Calculated properties

When ScCo2BSi in I4mm is calculated with DFT-HSE06, the mean atomic volume is 11 Å³ per atom.
When Cu2ZrAs2 in P-3m1 is calculated with DFT-HSE06, the mean atomic volume is 17 Å³ per atom.
When SrMgSn3 in I-4m2 is calculated with SevenNet-0 (machine-learned potential), the mean atomic volume is 31 Å³ per atom.
When Sc3BiSe4Te2 in Cm is calculated with r2SCAN+rVV10, the mean atomic volume is 27 Å³ per atom.
When ordered Cs0.25Rb0.25K0.5CdAs in C2/m is calculated with PET-OMAD-S (machine-learned potential), the mean atomic volume is 31 Å³ per atom.
When TiVW2 in P4/mmm is calculated with LAK, the mean atomic volume is 16 Å³ per atom.
We ran r2SCAN+rVV10 on YPt4In in F-43m and found that its mean atomic volume is 18 Å³ per atom.
When ordered AlZr0.5Ti0.5 in P4mm is calculated with DFT-r2SCAN, the mean atomic volume is 18 Å³ per atom.
When Sn3S4Te2 in P-3m1 is calculated with DFT (LDA), the mean atomic volume is 24 Å³ per atom.
When CsCaP in P4/nmm is calculated with DFT-r2SCAN, the mean atomic volume is 35 Å³ per atom.
When ordered Ta0.5Nb0.5AsO5 in Amm2 is calculated with SevenNet-0 (machine-learned potential), the mean atomic volume is 16 Å³ per atom.
When ordered Ga0.25Al0.75As0.25P0.75 in P3m1 is calculated with DFT-PBEsol, the mean atomic volume is 21 Å³ per atom.
When Hf3Pd3Cu2AuIn3 in Imm2 is calculated with DFT-PBEsol, the mean atomic volume is 17 Å³ per atom.
We ran TM on ScSi2NbO8 in I-4m2 and found that its mean atomic volume is 10 Å³ per atom.
When Zn3In in P63/mmc is calculated with DFT-r2SCAN, the mean atomic volume is 18 Å³ per atom.
We ran PET-OMat-S (machine-learned potential) on α-quartz SiO2 (at 12 GPa) and found that its mean atomic volume is 11 Å³ per atom. As measured, SiO2 (P3221) at ambient pressure has a volume of 12.56 Å³/atom (diffraction).
We ran rSCAN on Cs2NaP in P63/mmc and found that its mean atomic volume is 40 Å³ per atom.
When TaRu2Pt in I-4m2 is calculated with DFT-HSE06, the mean atomic volume is 15 Å³ per atom.
We ran DFT-r2SCAN on In2ScAsS3 in Cm and found that its mean atomic volume is 29 Å³ per atom.
When Ca2Sn3O8 in C2/m (-1% uniaxial strain along [010]) is calculated with DFT-r2SCAN, the mean atomic volume is 14 Å³ per atom.
We ran r2SCAN+SOC on Ta2Mo2CN in P-3m1 and found that its mean atomic volume is 13 Å³ per atom.
When AgAl5 in P2/m is calculated with WC, the mean atomic volume is 16 Å³ per atom.
We ran DFT-r2SCAN on Zn2HfSnO6 in R3 and found that its mean atomic volume is 11 Å³ per atom.
When CrB-type MoB (+0.5% biaxial strain in the (010) plane) is calculated with DFT (LDA), the mean atomic volume is 10 Å³ per atom. In the lab, unstrained MoB (I41/amd) shows a volume of 10.23 Å³/atom (diffraction).
When SrNbNO2 in P4mm is calculated with DFT-PBEsol, the mean atomic volume is 14 Å³ per atom.
We ran r2SCAN+D3(BJ) on TeS2 in C2 and found that its mean atomic volume is 27 Å³ per atom.
When ordered LaAs0.5Sb0.5 in P4/mmm is calculated with PET-OMat-S (machine-learned potential), the mean atomic volume is 33 Å³ per atom.
When BaPt3Ge2 in P6/mmm is calculated with PET-OMat-S (machine-learned potential) (remark: doubtful: it relaxed to a cell whose proportions differ from the given one's by over 8%), the mean atomic volume is 20 Å³ per atom.
When Ti4GaB2S in P-6m2 is calculated with r2SCAN+rVV10, the mean atomic volume is 14 Å³ per atom.
When SrOs2O6 in P-31m is calculated with r2SCAN-L, the mean atomic volume is 14 Å³ per atom.
When Sc6SiGeC2 in Fm-3m is calculated with DFT-PBEsol, the mean atomic volume is 17 Å³ per atom.
We ran DFT-PBEsol on Fe2RhAu in C2/m and found that its mean atomic volume is 14 Å³ per atom.